Sc2NbB6 (P6/mmm, no. 191) was studied in PET-MAD-S 1.6 (machine-learned potential), where its formation energy equals -0.97 eV per atom.
ordered Sc0.25In0.5Al0.25N (R3m, no. 160) was studied in r2SCAN+D3(BJ)-ATM, where its formation energy equals -0.83 eV per atom.
Within N12, UO3 (P212121) (remark: doubtful: it includes the strain energy of another functional's geometry) is found to have a formation energy of -2.92 eV per atom. As measured, UO3 (phase not stated) has a formation enthalpy of -291.6 kcal/mol (298 K).
Within r2SCAN+D3(BJ), a 2D form of V2CAs2 (R-3m, no. 166) (number of layers: 1) is found to have a formation energy of -0.39 eV per atom.
Bi4Se3O4 (Amm2, no. 38) was studied in LDA (remark: doubtful: it includes the strain energy of another functional's geometry), where its formation energy equals -0.84 eV per atom.
Within WC, Mg2Zn4Se4TeS (Cm, no. 8) is found to have a formation energy of -0.79 eV per atom.
CsHIF7 (P-1) was studied in r2SCAN, where its formation energy equals -2.04 eV per atom.
Within PBEsol, TiIrAu (C2/m) is found to have a formation energy of -0.56 eV per atom.
ZrSe2 (zirconium diselenide) (Pca2_1, no. 29) was studied in rev-vdW-DF2 (remark: doubtful: it includes the strain energy of another functional's geometry), where its formation energy equals -1.25 eV per atom.
Within HSE06, Sr3Cu3Zn8 (Immm) is found to have a formation energy of -0.15 eV per atom.
Au3Ga2Al (Pmmn, no. 59) was studied in r2SCAN+SOC (remark: doubtful: it includes the strain energy of another functional's geometry), where its formation energy equals -0.26 eV per atom.
Within r2SCAN, AgAuAl2O4 (C2/m) is found to have a formation energy of -2.20 eV per atom.
Ni2In3 (P-3m1) was studied in r2SCAN, where its formation energy equals -0.22 eV per atom. Experiment gives it a formation enthalpy of -103.6 kJ/mol (298.15 K, experimental value quoted from Schmid).
Ti2V2W3 (R-3m, no. 166) was studied in PET-OMat-S (machine-learned potential), where its formation energy equals -0.04 eV per atom.
Within HSE06, Hf2Ge (I4/mcm) (remark: doubtful: it includes the strain energy of another functional's geometry) is found to have a formation energy of -0.75 eV per atom.
Within PET-OMat-S (machine-learned potential), ordered Mg0.5Zn0.25Cd0.25Te0.125S0.125Se0.75 (Cm, no. 8) is found to have a formation energy of -0.91 eV per atom.
Within vdW-DF3-opt2, Mg2LaPd2 (I4/mmm, no. 139) (remark: doubtful: it includes the strain energy of another functional's geometry) is found to have a formation energy of -0.66 eV per atom.
Within LDA, Hf2TaMoGe2 (Pmc2_1, no. 26) (remark: doubtful: it includes the strain energy of another functional's geometry) is found to have a formation energy of -0.65 eV per atom.
LaNiN (P4_2/mmc, no. 131) was studied in r2SCAN, where its formation energy equals -0.96 eV per atom.
Within HSE06, InAl4Sb5 (Imm2) (remark: doubtful: it includes the strain energy of another functional's geometry) is found to have a formation energy of -0.27 eV per atom.
In2Sb2Ga2Te9 (C2/m, no. 12) was studied in r2SCAN+rVV10 (remark: doubtful: it includes the strain energy of another functional's geometry), where its formation energy equals -0.26 eV per atom.
Within MACE-MPA-0 (machine-learned potential), Ag3Cu (R-3m, no. 166) is found to have a formation energy of 0.06 eV per atom.
Within PBEsol, AgSbS (Pnma, no. 62) is found to have a formation energy of -0.07 eV per atom.
Within r2SCAN, ordered Cd0.6Zn0.4S0.4Te0.6 (Imm2, no. 44) is found to have a formation energy of -0.65 eV per atom.